{"formula": "ordered PbS0.5Se0.5", "sg": "P4mm", "xc": "GW (G0W0@PBE)", "computed band gap [eV]": 0.46, "experiment": "PbS0.5Se0.5 (alloy, Fm-3m): band gap = 0.33 eV (300 K)"}
{"formula": "PbSiAs2", "case": "2D sheet", "xc": "PBE", "computed band gap [eV]": 0.16}
{"formula": "NaCl-type rubidium bromide", "case": "-1% biaxial strain in the (001) plane", "xc": "GW (G0W0@PBE)", "computed band gap [eV]": 6.78, "experiment": "unstrained RbBr (Fm-3m): band gap = 7.2 eV"}
{"formula": "NbMoS3Se", "sg": "P3m1", "case": "+2.4% biaxial strain in the (10-10) plane", "xc": "GFN1-xTB (tight binding)", "computed band gap [eV]": 0.00}
{"formula": "Ba2RuNbO6", "sg": "P4/mmm", "case": "+1% uniaxial strain along [110]", "xc": "WC", "computed band gap [eV]": 0.00}
{"formula": "Pb2ZnCl6", "sg": "I4/mmm", "xc": "r2SCAN", "computed band gap [eV]": 2.59}
{"formula": "Ga2Se2Te", "sg": "R-3m", "xc": "PBE+D3(BJ)", "computed band gap [eV]": 0.00}
{"formula": "VHfTaS6", "sg": "P3m1", "case": "+2% uniaxial strain along [1-100]", "xc": "PW91", "computed band gap [eV]": 0.00}
{"formula": "TaSi2C3", "sg": "Imm2", "case": "+3% biaxial strain in the (001) plane", "xc": "optB88-vdW", "computed band gap [eV]": 0.00}
{"formula": "spinel CdCr2S4", "sg": "Fd-3m", "case": "-1% biaxial strain in the (001) plane", "xc": "PBEsol", "computed band gap [eV]": 0.37, "experiment": "unstrained CdCr2S4 (spinel, Fd-3m): optical gap = 1.6 eV (298 K)"}
{"formula": "Cd2HgZnS4", "sg": "P3m1", "xc": "GW (G0W0@PBE)", "computed band gap [eV]": 1.27}
{"formula": "Ti2PdCu", "sg": "Pmm2", "xc": "PBEsol", "computed band gap [eV]": 0.00}
{"formula": "Ag2ZnGeS4", "sg": "I-42m", "xc": "PBE", "computed band gap [eV]": 0.49, "experiment": "band gap = 2.5 eV (tetragonal)"}
{"formula": "Ge2Si", "sg": "P-3m1", "xc": "LDA (VWN)", "computed band gap [eV]": 0.41}
{"formula": "Zr3Fe6Sn2C", "sg": "P-3m1", "case": "on the lattice of Ti3Fe6Sn2C", "xc": "LAK", "computed band gap [eV]": 0.35}
{"formula": "cubic boron phosphide", "case": "+2.25% biaxial strain in the (001) plane, other dimensions held", "xc": "LDA", "computed band gap [eV]": 0.93, "experiment": "unstrained BP (zinc blende, F-43m): band gap = 2.0 eV"}